HSE06 run on B2PAs (space group #8) finished: calculated VBM–CBM gap = 1.73 eV
GW (G0W0 from r2SCAN) run on B-Nb2O5 (space group #15) finished: calculated minimum direct band gap = 4.106 eV; vs measured: Nb2O5 (orthorhombic, Pbam): band gap 3.5 eV
SCAN run on ordered Zr0.5Ti2.5C2 (space group #156) finished: density of electronic states g(E) within roughly 0.2 eV on either side of the Fermi level = 0.300 states/eV per atom
GGA-PBEsol run on LiNbIrTl (space group #216) finished: calculated VBM–CBM gap = 0.69 eV
v2-sregTM run on Co3BSn (space group #221), +2.25% [001]/[110] shear strain finished: density of electronic states g(E) within roughly 0.2 eV on either side of the Fermi level = 0.703 states/eV per atom
GGA-PBEsol run on Na2NiCrF7 (space group #74) (remark: doubtful) finished: hole effective mass (harmonic mean over directions) = 5.960 m₀
r²SCAN run on A15 V3Pt, -1% (001) biaxial strain finished: mean atomic volume = 13.5 Å3/atom; vs measured: unstrained V3Pt (Pm-3n): volume 13.95 Å³/atom (diffraction)
GGA-PBEsol run on Mg2VO3 (space group Immm), +2% uniaxial strain along [010], other dimensions held finished: hole effective mass (harmonic mean over directions) = 2.075 m₀, highest spin moment of any atom = 2.319 μ_B, elastic strain energy = 3.560 meV atom⁻¹, applied uniaxial stress (σ > 0 for tension) = 6.284 GPa
SG4 run on RhZn7 (space group #225) finished: mean atomic volume = 13.6 Å3/atom
HSE06 run on InPSTe2 (space group #44), at 0.5 gigapascals finished: calculated VBM–CBM gap = 0.00 eV
SevenNet-0 (machine-learned potential) run on Pb2ScBiO6 (space group #225) finished: heat of formation = -1.61 eV atom⁻¹
B1WC run on AlGaTeSSe (space group #7) finished: calculated VBM–CBM gap = 2.87 eV
GGA-PBEsol run on BaSrCaLaTe4 (space group #10) finished: density of electronic states g(E) within roughly 0.2 eV on either side of the Fermi level = 0.323 states/eV per atom, G_VRH = 22.80 GPa, isotropic Young's modulus in the Voigt–Reuss–Hill (VRH) scheme = 57.83 GPa, isotropic Poisson ratio (VRH) = 0.268, longitudinal sound speed in the polycrystalline material = 3.636 km/s, speed of sound (shear waves, polycrystal) = 2.047 km/s
HSE06+D3 run on CAtN (space group R3m) finished: mean atomic volume = 29.4 Å3/atom
SevenNet-l3i5 (machine-learned potential) run on KZr3O6 (space group #8) finished: bulk elastic modulus = 139 GPa
mBJ run on ScSiO (space group #166), with the lattice vectors of YSiO finished: electron effective mass = 0.91 m₀